Computed values

BaCoF4 in Cmc21 by r2SCAN+rVV10 -> calculated band gap 1.88 eV
K2Ce(PO4)2 in I41/amd by DFT-PBEsol -> calculated band gap 1.63 eV [measured: K2Ce(PO4)2 (P21/c): band gap 2.46 eV (optical absorption)]